DFT results

hybrid DFT (HSE06) run on Bi2S3 [R-3c], +0.8% uniaxial strain along [0001] (remark: without LO-TO splitting) finished: highest Γ-point phonon frequency = 296 cm-1
EAM (force field) run on MoNiCuAl [F-43m] (remark: without LO-TO splitting) finished: highest Γ-point phonon frequency = 268 cm-1
DFT (r2SCAN) run on L12 Pt3Ag [Pm-3m], ε_[001] = +0.8%, uniaxial finished: lowest optical phonon frequency at Γ (imaginary shown as negative) = 117.9 cm-1
hybrid DFT (HSE06) run on ordered K0.5Na0.5InBr2 [P2/m] finished: mean bond length at the Br site for 6-fold coordination = 3.275 Å
MACE-MPA-0 (machine-learned potential) run on HgCuSTe [R3m] finished: shear modulus (VRH average) = 10.17 GPa, E_VRH = 28.28 GPa, single-crystal elastic constant C11 = 52.62 GPa, single-crystal elastic constant C12 = 31.85 GPa, single-crystal elastic constant C13 = 35.18 GPa, single-crystal elastic constant C33 = 90.89 GPa
AM05 run on BaCdPt2Al [I-4m2] finished: N(E) within ~0.2 eV of E_F = 0.458 states/eV per atom
DFT (PBEsol) run on ordered Ti2In0.5Al0.5 [P-6m2] finished: lowest optical phonon frequency at Γ (imaginary shown as negative) = 71.48 cm-1
hybrid DFT (HSE06) run on TiAs [P-6m2], biaxially strained by -2% in the (0001) plane finished: volume = 16.8 Å³ per atom
DFT (PBEsol) run on PbHg2MgTeS3 [P1] finished: electron band mass = 0.36 m0
DFT-LDA run on NbRuPdCu [Pmmm] finished: volume = 13.7 Å³ per atom
PET-OMat-S (machine-learned potential) run on Sc2MoGa5 [I4mm] (remark: without LO-TO splitting) finished: highest Γ-point phonon frequency = 286 cm-1
DFT (PBEsol) run on Li2YO6I [R-3], external pressure of 16 GPa (remark: without LO-TO splitting) finished: highest Γ-point phonon frequency = 808 cm-1
DFT (r2SCAN) run on In2O3 [C2/m], ε_[100] = +1.5%, uniaxial finished: volume = 12.3 Å³ per atom; vs expt.: unstrained In2O3 (R-3c): volume 12.61 Å³/atom (diffraction)
GAM run on AgCuAlGaTe4 [I-4] finished: theoretical VBM–CBM gap = 0.00 eV
hybrid DFT (HSE06) run on ZrGeO4 [I41/a], -0.8% biaxial strain in the (100) plane finished: theoretical VBM–CBM gap = 5.83 eV
N12 run on ordered Cs0.5K0.5TlO [Cm] finished: volume = 27.0 Å³ per atom
HSE12s run on MgAg2Cu [I4/mmm] finished: N(E) within ~0.2 eV of E_F = 0.249 states/eV per atom, average Fermi velocity = 14.77 10⁵ m/s, shear modulus (VRH average) = 26.38 GPa, E_VRH = 71.00 GPa, single-crystal elastic constant C11 = 95.37 GPa, single-crystal elastic constant C12 = 67.17 GPa
DFT (r2SCAN) run on GaAl3P3N [Pmm2] (remark: doubtful) finished: static relative permittivity = 11.5
PET-MAD-S 1.6+D3(BJ) (machine-learned potential) run on Cd2HgZnSe4 [P3m1] finished: lowest optical phonon frequency at Γ (imaginary shown as negative) = 21.24 cm-1, direction-averaged lattice contribution to the thermal conductivity at 300 K = 1.065 W m⁻¹ K⁻¹, lattice thermal conductivity perpendicular to the c axis at 300 K = 1.313 W m⁻¹ K⁻¹, c-axis lattice thermal conductivity at 300 K = 0.569 W m⁻¹ K⁻¹, average lattice thermal conductivity of the isotopically pure crystal at 300 K = 1.075 W m⁻¹ K⁻¹
DFT (PBEsol) run on Ti2VCN2 [Cm] finished: net magnetic moment μ = 0.03 μB per atom
DFT-LDA run on Ba2AuO2Cl [R-3m] finished: electron band mass = 0.69 m0
PET-OMat-S (machine-learned potential) run on Mo2GaC MAX phase, ε_[1-100] = +1%, uniaxial finished: lowest optical phonon frequency at Γ (imaginary shown as negative) = 74.39 cm-1
DFT (r2SCAN) run on Li2CdSnTe4 [I-42m] finished: formation energy per atom = -0.67 eV per atom
r2SCAN-L run on wurtzite BP finished: volume = 11.7 Å³ per atom; vs expt.: BP (F-43m): volume 11.77 Å³/atom (diffraction)